DFT results

Task: estimate the HSE06 hybrid DFT result for monoclinic Na4MgSi2Se6 (space group C2, monoclinic).
Answer: theoretical bandgap energy 3.75 eV
Experimentally, Na4MgSi2Se6 (C2) has a band gap of 2.85 eV (UV-vis-NIR diffuse reflectance).

Task: estimate the r2SCAN meta-GGA result for rhombohedral UNbC2 (space group R-3m, rhombohedral).
Answer: mean atomic volume 13.0 Å³ per atom

Q: What does r2SCAN meta-GGA give for orthorhombic TaVNi (space group Amm2, orthorhombic)?
A: The incompressibility is 223 GPa.

Task: estimate the r2SCAN meta-GGA result for the (0001) surface of BaSb2O6 (space group P-31m).
Answer: IP 4.65 eV

Q: What does r2SCAN meta-GGA give for tetragonal Sc4AuAl3 (space group P4/mmm, tetragonal)?
A: The incompressibility is 88 GPa.

Q: What does r2SCAN+rVV10 give for the (22-1) facet of monoclinic CdZn2Te3 (space group Cc, monoclinic)?
A: The specific surface energy is 0.52 J m⁻².

Task: estimate the r2SCAN+U+rVV10 result for Ba2Ag2O5 (space group Pna21).
Answer: mean atomic volume 17.6 Å³ per atom

Task: estimate the r2SCAN meta-GGA result for the (210) surface of YZrFe4 (space group F-43m).
Answer: specific surface energy 2.03 J m⁻²

Task: estimate the r2SCAN meta-GGA result for the (110) facet of Heusler Rh2MnSn.
Answer: workfunction 4.59 eV

Q: What does r2SCAN meta-GGA give for monoclinic Ba(SCN)2 (space group C2/c, monoclinic)?
A: The incompressibility is 19 GPa.

Q: What does r2SCAN+rVV10 give for the (110) facet of monoclinic AgPS3 (space group C2/m, monoclinic)?
A: The IP is 6.00 eV.

Task: estimate the r2SCAN meta-GGA result for the (100) surface of LuNiC2 (space group Amm2) (no spin).
Answer: specific surface energy 1.96 J m⁻²

Q: What does DFT (PBEsol) give for V3GaC2 (space group P63/mmc)?
A: The enthalpy of formation is -0.60 eV per atom.

Task: estimate the r2SCAN meta-GGA result for hexagonal GdInO3.
Answer: E(lowest non-altermagnetic order) − E(lowest altermagnetic order) 0.0 meV per magnetic atom

Q: What does the RPA on the spins' coupling (on r2SCAN+U's orbitals) give for FePO4-II?
A: The E_AFM − EFM (RPA) is -12 meV per magnetic atom.

Q: What does r2SCAN meta-GGA give for orthorhombic V3AsN (space group Cmcm, orthorhombic)?
A: The shear modulus is 81 GPa and the Young's modulus of elasticity is 207 GPa.

Task: estimate the r2SCAN+U result for HfV3O9 (space group Cc).
Answer: ρ 3.61 g/cm3 and E_compound − E_competing phases 51 meV per atom

Q: What does r2SCAN meta-GGA give for the (201) facet of orthorhombic Rb2NaAu7 (space group Cmmm, orthorhombic)?
A: The workfunction is 3.24 eV.

Q: What does diffusion Monte Carlo on cohesion (with LDA's fixed nodes, against r2SCAN+rVV10) give for 2H-SiC (space group P6_3mc, hexagonal)?
A: The diffusion Monte Carlo correction to the cohesive energy is -0.10 eV per atom.

Task: estimate the DFT (PBEsol) result for the (001) surface of Mg2Ni7 (space group C2/m).
Answer: specific surface energy 1.96 J m⁻²

Task: estimate the r2SCAN meta-GGA result for the (10-10) facet of hexagonal RbLiMoO4 (space group P6_3, hexagonal).
Answer: IP 6.09 eV

Q: What does HSE06 hybrid DFT give for monoclinic Cu2CdSiTeS3 (space group Cm, monoclinic)?
A: The theoretical minimum direct band gap is 1.80 eV and the theoretical band gap in the presence of spin-orbit coupling is 1.70 eV.

Task: estimate the r2SCAN meta-GGA result for Li6O(PO4)Cl (space group F-43m).
Answer: theoretical bandgap energy 6.31 eV

Q: What does r2SCAN+DMFT at 600 K with a fixed double counting, paramagnetic give for orthorhombic MnFeAl12 (space group Amm2, orthorhombic)?
A: The paramagnetic DMFT band gap is 0.0 eV, the m*/m_band (DMFT) is 1.13, the coefficient of the T-linear electronic heat capacity per formula unit in DMFT is 10.1 mJ/(mol K²), the equal-time local moment from DMFT is 1.832 μB and the DMFT persistent local moment is 0.18 μB.